{"compound": "Sm4Fe3Sn8", "space_group": "Pmm2", "method": "DFT (PBE)", "V/N [Å^3/atom]": 24.2}
{"compound": "simple cubic Sn", "method": "DFT-LDA", "V/N [Å^3/atom]": 27.0, "observed": "Sn (I41/amd): volume = 27.05 Å³/atom (diffraction)"}
{"compound": "hexagonal WN", "space_group": "P-6m2", "method": "DFT (PBE)", "V/N [Å^3/atom]": 10.4, "observed": "volume = 10.23 Å³/atom (diffraction)"}
{"compound": "GaAl3Sb4", "space_group": "P-4m2", "method": "PET-MAD-S 1.6 (machine-learned potential)", "V/N [Å^3/atom]": 29.4}
{"compound": "ScYN2", "space_group": "P4/mmm", "method": "DFT (PBEsol)", "V/N [Å^3/atom]": 12.8}
{"compound": "MnZn", "space_group": "Pm-3m", "method": "DFT (PBE)", "V/N [Å^3/atom]": 14.1, "observed": "volume = 14.47 Å³/atom (diffraction)"}
{"compound": "Sr2SnS4", "space_group": "Ama2", "system": "+1.2% biaxial strain in the (010) plane", "method": "MACE-MPA-0 (machine-learned potential)", "V/N [Å^3/atom]": 28.0, "observed": "unstrained Sr2SnS4 (Ama2): volume = 26.61 Å³/atom (diffraction)"}
{"compound": "PbSc2SnO6", "space_group": "R32", "method": "DFT (PBEsol)", "V/N [Å^3/atom]": 12.9}
{"compound": "hexagonal BN", "system": "under uniaxial strain of +3% in the [0001] direction", "method": "rev-vdW-DF2", "V/N [Å^3/atom]": 9.2, "observed": "unstrained BN (P63/mmc): volume = 9.04 Å³/atom (diffraction)"}
{"compound": "Rb2MoO4", "space_group": "C2/m", "method": "DFT (PBEsol)", "V/N [Å^3/atom]": 19.9, "observed": "volume = 20.24 Å³/atom (diffraction)"}
{"compound": "wurtzite InN", "space_group": "P6_3mc", "system": "under uniaxial strain of -1.5% in the [0001] direction", "method": "PET-MAD-S 1.6 (machine-learned potential)", "V/N [Å^3/atom]": 15.4, "observed": "unstrained InN (P63mc): volume = 15.39 Å³/atom (diffraction)"}
{"compound": "InAl2P3", "space_group": "P3m1", "system": "at a pressure of 6 GPa", "method": "PBE+D3(BJ)", "V/N [Å^3/atom]": 20.5}
{"compound": "Cs2LiLuCl6", "space_group": "R-3m", "system": "+2.4% uniaxial strain along [11-20]", "method": "CHGNet 0.3.0+D3(BJ) (machine-learned potential)", "V/N [Å^3/atom]": 28.5}
{"compound": "Ruddlesden-Popper Ba2PbO4", "method": "MACE-MPA-0 (machine-learned potential)", "V/N [Å^3/atom]": 18.4, "observed": "volume = 17.44 Å³/atom (diffraction)"}
{"compound": "IrCoNi2Si4", "space_group": "Pm", "method": "DFT (PBEsol)", "V/N [Å^3/atom]": 12.4}
{"compound": "RuCoNi2Si8", "space_group": "Cmmm", "system": "+1.5% biaxial strain in the (001) plane", "method": "r2SCAN meta-GGA", "V/N [Å^3/atom]": 13.5}